Calculated properties

With LDA+SOC, we obtain for a 2D slab of orthorhombic GeS (space group Pnma, No. 62) (1-layer slab) a CBM depth below vacuum of 3.70 eV. Measurements on GeS (Pnma) find an electron affinity of 4.11 eV (photoemission ionisation energy minus band gap). With PBE, we obtain for the TiCuAl<sub>4</sub> (100) surface (space group P4/nmm, No. 129) (8.0 Å thin film) an average nearest-neighbor distance of 2.527 Å, a z<sub>max</sub> − z<sub>min</sub> of the slab's atomic positions of 6.455 Å and a separation of the closest pair of atoms of 2.445 Å. With PBE, we obtain for L12 FeCu<sub>3</sub> (space group Pm-3m, No. 221) (remark: not the ground state; doubtful) a mean density of states in a window of roughly ±0.4 eV centred on E<sub>F</sub> of 1.152 states/eV per atom and a spin polarisation in the vicinity of the Fermi level of -78.23 %. With AM05, we obtain for the YScN<sub>2</sub> (110) surface (space group P4/mmm, No. 123) (7.0 Å thin film) (remark: doubtful: it includes the strain energy of another functional's geometry) a surface energy of 1.08 J/m2. Calculations on a neutral Zn antisite on the Cd site in CdZn<sub>3</sub>O<sub>4</sub> (space group P3m1, No. 156) (32-atom cell, chemical potentials of the pure elements) with SevenNet-l3i5+D3(BJ) (machine-learned potential) yield an E<sub>form</sub> of -1.07 eV. Calculations on a neutral missing Te atom (site 4 of 6) in Be<sub>2</sub>ZnCd<sub>3</sub>Te<sub>6</sub> (space group P1, No. 1) (36-atom cell, chemical potentials of the pure elements) with PBEsol yield an E<sub>form</sub> of 2.91 eV. Calculations on a 2D slab of GeP (space group C2/m, No. 12) (thickness of 3 layers) with PBE+D3(BJ) yield a valence band maximum below the vacuum level of 4.80 eV. Calculations on Pb<sub>6</sub>S<sub>5</sub>Se (space group C2/m, No. 12) with LAK (remark: doubtful) yield a hole eff. mass (directional harmonic avg.) of 0.184 m_e.